Nb3Ta2C2N3 (space group Amm2, orthorhombic); MACE-MPA-0 (machine-learned potential); bulk modulus K 332 GPa
VRb2I6O18 (space group P-1, triclinic); PBE+U; volume 17.1 Å³ per atom
Cu2TaCo3 (space group Cm); PBEsol; volume 11.8 Å³ per atom
TiSrO3 (space group Amm2, orthorhombic); GW (G0W0 from PBE); calculated E_g^dir 3.885 eV [lab value: TiSrO3 (perovskite, Pm-3m): smallest direct gap = 3.75 eV (ellipsometry)]
ordered Cd0.5Zn0.5Se (space group P3m1, trigonal), +1.5% shear strain between [1-100] and [0001]; PBEsol (remark: doubtful: the differences between the cells may be largely numerical noise or rounding); hole effective mass (harmonic mean over directions) 0.194 m₀
RuPt (space group P-6m2), at 8 GPa; LDA; volume 13.6 Å³ per atom
FeAlO3 (space group R3c, rhombohedral); HSE06 (remark: not the ground state); largest single-site spin moment (m_max) 4.222 μ_B
In6N5P (space group P3m1, trigonal); PBE+D4 (remark: doubtful: it includes the strain energy of another functional's geometry); heat of formation 0.02 eV per atom
Sn4Pt (space group Ccce, orthorhombic), +3% uniaxial strain along [001]; PBEsol; volume 23.8 Å³ per atom [lab value: unstrained Sn4Pt (Ccce): volume = 23.39 Å³/atom (diffraction)]
clinopyroxene TiNaSi2O6; PBEsol; magnetic moment per atom 0.10 μB per atom
Ru3LaGeSi (space group P63/mmc, hexagonal); SevenNet-l3i5 (machine-learned potential) (remark: doubtful); relative energy E_rel (reference: P-6c2 ordering) -18.27 meV per atom
CoMnLi2P2 (space group P-4m2, tetragonal); PBE+rVV10L; heat of formation -0.67 eV per atom
AlAgTe2 (space group P-3m1, trigonal); PET-OMat-S (machine-learned potential); volume 25.5 Å³ per atom [lab value: AlAgTe2 (I-42d): volume = 29.31 Å³/atom (diffraction)]
Pb4Mg2S5Se (space group P3m1, trigonal); MACE-MPA-0 (machine-learned potential); volume 32.1 Å³ per atom
TiZrHf2O8 (space group Pmm2, orthorhombic); PBE; calculated band gap 2.29 eV
AgH4GaO4 (space group P2/m, monoclinic); PBE+D3(BJ); volume 9.2 Å³ per atom